Computed values

We ran WC on double perovskite Ca2CrSbO6 (remark: doubtful: it includes the strain energy of another functional's geometry) and found that its formation energy from the elements is -2.3 eV per atom.

We ran DFT-PBEsol on the (110) surface of TiTaNb2N4 (space group P4mm) (8.6 Å film) and found that its workfunction is 3.1 eV.

When a (11-20) film of TiRhGe (about 9 Å thick (on the ordered crystal's own axes), with Co for the outermost Rh) is calculated with DFT-r2SCAN, the density of states N(E) averaged over approximately E_F ± 0.2 eV is 0.576 states/eV per atom, the spin polarization near the Fermi level is -5.93 % and the highest spin moment of any atom is 1.720 μ_B.

When a (010)-oriented Ti3ZnAl surface (space group Cmcm) (10.3 Å thick layer) is calculated with vdW-DF-cx (remark: doubtful: it includes the strain energy of another functional's geometry), the specific surface energy is 2.6 J/m2.

We ran DFT-r2SCAN on CaMg5La4 (space group P4/mmm) and found that its mean atomic volume is 32 Å^3/atom.

When Mg_{In} (site 3 of 5) in Ca3In12Sn (space group P4/mmm) (1 of 24 replaced) is calculated with optB88-vdW, the density of states N(E) averaged over approximately E_F ± 0.4 eV is 0.489 states/eV per atom.

We ran DFT (LDA) on Fe_{Co} in Hf3Co2Zn3 (space group P31m) (1 of 6 replaced) (remark: doubtful: it includes the strain energy of another functional's geometry) and found that its ΔE_sub is 0.3 eV.

We ran HISS on Sr3Ca3Sn10 (space group C2) and found that its density of states N(E) averaged over approximately E_F ± 0.4 eV is 0.324 states/eV per atom and its alloy formation enthalpy from the Cmcm parent compounds Sr3Sn5 and Ca3Sn5 is 13.83 meV atom⁻¹.

We ran GW (G0W0 from PBE) on NaGaO2 (space group Pna2_1) and found that its calculated min. direct gap is 4.954 eV.

We ran DFT-PBEsol on IrNi5 (space group C2/m) (remark: without LO-TO splitting) and found that its highest phonon wavenumber at q = 0 (without LO–TO splitting) is 282 cm⁻¹.

When Cu_{Ru} in Ba3CaRu2O9 (space group P-3m1) (25% Cu doping) is calculated with DFT-r2SCAN, the unit-cell parameter a is 5.808 Å, the c is 7.191 Å and the average nearest-neighbor distance at the 6-coordinate dopant site is 2.059 Å.

When Se substituting for Si in chalcopyrite ZnSiP2 (space group I-42d) (1 in 8) is calculated with DFT-HSE06, the calculated max. energy gap near E_F is 0.615 eV and the calculated energy of the lowest unoccupied state relative to the highest occupied state is 0.615 eV. Experiment gives undoped ZnSiP2 (chalcopyrite, I-42d) a band gap of 2.07 eV (pseudodirect).

When a (101)-oriented Ru2ZnAl3 surface (space group P4/mmm) (5.8 Å thick layer) is calculated with DFT-HSE06, the calculated electronic band gap is 0.0 eV.

We ran DFT-r2SCAN on a (10-10)-oriented MoPd3 surface (space group R-3m) (7.9 Å thick layer) and found that its workfunction is 4.7 eV.

We ran PET-OMat-S (machine-learned potential) on Bi2MoO6 (space group Aea2) and found that its mean atomic volume is 15 Å^3/atom. When Bi2MoO6 (Pca21) is measured, the volume is 13.62 Å³/atom (diffraction).

When a (100)-oriented CsK2AsO4 surface (space group I-42m) (9.6 Å thick layer) is calculated with DFT-HSE06, the nearest-neighbor distance averaged over all atoms is 2.082 Å, the z_max − z_min of the slab's atomic positions is 8.030 Å and the shortest interatomic distance is 1.681 Å.